r2SCAN predicts that MnNi5 (space group C2/m) has a bulk modulus of 186 GPa.
r2SCAN gives B4C (space group Cm) a bulk modulus of 246 GPa. Experimentally, B4C (R-3m) has a bulk modulus of 235 GPa (ambient, ultrasonic).
r2SCAN gives GeHgNa2Se4 (space group I-4) a bulk modulus of 27 GPa.
r2SCAN gives O4Sc2Zn (space group Fd-3m) a bulk modulus of 165 GPa.
r2SCAN+rVV10 gives α-As2Te3 (space group C2/m) a bulk modulus of 26 GPa. As measured, it has a bulk modulus of 24 GPa (powder, high-pressure X-ray diffraction).
r2SCAN gives Li2O4Rb2Si (space group P-1) a bulk modulus of 52 GPa.
r2SCAN+rVV10 gives Rb2AgVSe4 (space group Fddd) a bulk modulus of 20 GPa.
r2SCAN gives Y3ZnIn2 (space group P-3m1) a bulk modulus of 64 GPa.
r2SCAN gives IrNiO4 (space group P2/c) a bulk modulus of 164 GPa.
r2SCAN+rVV10 gives BaYSi4N7 (space group P63mc) a bulk modulus of 186 GPa.
r2SCAN gives Ca3ZnO (space group Pm-3m) a bulk modulus of 51 GPa.
r2SCAN gives P2Th (space group Pnma) a bulk modulus of 103 GPa.
r2SCAN predicts that GaO9V3 (space group C2/c) has a bulk modulus of 44 GPa.
r2SCAN gives CSiTi2 MAX phase a bulk modulus of 175 GPa.
r2SCAN predicts that rhombohedral In2O3 has a bulk modulus of 176 GPa. In experiments on it, the bulk modulus is 215.1 GPa (hexagonal).
r2SCAN gives Al2GaN3 (space group Cmc21) a bulk modulus of 206 GPa.
r2SCAN predicts that O4PbZr (space group P2/c) has a bulk modulus of 150 GPa.
r2SCAN predicts that As2CaNi4 (space group P42/mnm) has a bulk modulus of 142 GPa.
r2SCAN predicts that CrOs3 (space group P63/mmc) has a bulk modulus of 338 GPa.
r2SCAN gives AlCsO2 (space group Fd-3m) a bulk modulus of 103 GPa.
r2SCAN gives HoN4Ta2 (space group Cmcm) a bulk modulus of 274 GPa.
r2SCAN predicts that PdSiTi (space group Pnma) has a bulk modulus of 179 GPa.
r2SCAN gives MnPd2 (space group Pnma) a bulk modulus of 154 GPa.
r2SCAN+rVV10 gives In2SeSn (space group I-42d) a bulk modulus of 43 GPa.